Computed values

Rh4Ca3Ge4 [I-43m] by r2SCAN -> density 6.31 g/cm³, energy above competing phases 20 meV/atom, cohesive energy 4.78 eV/atom, states at Fermi level 0.38 per eV per atom
NbPS [Immm] by r2SCAN -> volume 16.4 Å³ per atom [experiment: volume 16.08 Å³/atom (diffraction)]